Simulation summary

| Formula | Space group | measured | Method | Formation energy per atom [eV atom⁻¹] |
|---|---|---|---|---|
| Tc2NbTi | Fm-3m | - | r²SCAN | -0.52 |
| CuBa2S3 | Cmcm | - | r²SCAN | -1.61 |
| Ti3SiC2 MAX phase | - | - | r²SCAN | -0.93 |
| epsilon-Ti2N | - | formation enthalpy = -397.4 kJ/mol (handbook value quoted as experimental) | r²SCAN | -1.44 |
| Pb3MgCa4 | I4/mcm | - | r²SCAN | -0.64 |
| Ti4Fe3CaO12 | Im-3 | - | HSE | -2.71 |
| GaTcRu2 | Fm-3m | - | r²SCAN | -0.10 |
| Pd5Sr7 | C2/m | - | r²SCAN | -0.47 |
| Ba5B3O9CN | C2221 | - | r²SCAN | -2.71 |
| SnPd2Ba2 | Fdd2 | - | r²SCAN | -0.76 |
| Co3Al2Si | P-3m1 | - | r²SCAN | -0.53 |
| Hf4CN | P-3m1 | - | r²SCAN | -1.03 |
| SnMg2GeAs4 | I-4 | - | r²SCAN+rVV10 | -0.37 |
| double perovskite MgPb2TeO6 | Fm-3m | - | r²SCAN | -1.61 |
| PbBa2O3 | P21/c | - | HSE | -2.11 |
| SnRh2Cs2 | R-3m | - | r²SCAN+rVV10 | -0.08 |